Computed values

compound, space group, system, theory, result, experiment
barium tellurate(001) surface, "P21/c, no. 14", 20.3 Å slab, HSE06, calculated minimum direct energy gap 4.287 eV, -
In3 P2 Sb1(110) surface, "Cmc21, no. 36", 8.4 Å slab, HSE06, calculated minimum direct energy gap 1.903 eV, -
Mg2Cd3Se2Te3, Imm2, -, HSE06, calculated minimum direct energy gap 1.893 eV, -
In2 P4 Sr3(001) surface, "Pnnm, no. 58", 8.6 Å slab, TASK, calculated minimum direct energy gap 1.611 eV, -
InAl2AsSb2, Imm2, "(010) surface, 12.9 Å film", HISS, calculated minimum direct energy gap 2.028 eV, -
strontium telluride(10-10) surface, "P63/mmc, no. 194", 4.0 Å slab, evGW0@PBEsol, calculated minimum direct energy gap 4.104 eV, bulk SrTe (Fm-3m): smallest direct gap 3.6 eV (optical spectroscopy)
sodium iodate(100) surface, "Pnma, no. 62", 6.4 Å slab, HSEsol, calculated minimum direct energy gap 5.153 eV, -
Ba1 Se1 Sr1 Te1(11-20) surface, "R3m, no. 160", 11.6 Å slab, PBEsol, calculated minimum direct energy gap 1.397 eV, -
Al1 As2 Ga2 P1(010) surface, "Imm2, no. 44", 17.8 Å slab, HLE16, calculated minimum direct energy gap 1.935 eV, -
Ag1 Ba1 F1 Se1, "P4/nmm, no. 129", -, HSE06, calculated minimum direct energy gap 2.240 eV, -
SrMgGe, Pnma, -, HISS, calculated minimum direct energy gap 0.530 eV, -
Cd2 Mg2 S1 Te3(010) surface, "Cm, no. 8", 11.1 Å slab, r2SCAN, calculated minimum direct energy gap 2.320 eV, -
Cl1 H1 O1 Th1, "R-3m, no. 166", "2D slab, 1 monolayer", HISS, calculated minimum direct energy gap 6.315 eV; hole eff. mass (directional harmonic avg.) 1.213 m_0, -
NaLiZnSe2, C2/m, "(110) surface, 7.6 Å film", PBEsol, calculated minimum direct energy gap 2.260 eV, -
Hf1 S6 Ti1 Zr1, "Cm, no. 8", "2D slab, 1 monolayer", HSE12s, calculated minimum direct energy gap 1.636 eV, -
Sr2ScO3F, P4/nmm, "(100) surface, 6.0 Å film", r2SCAN, calculated minimum direct energy gap 3.278 eV, -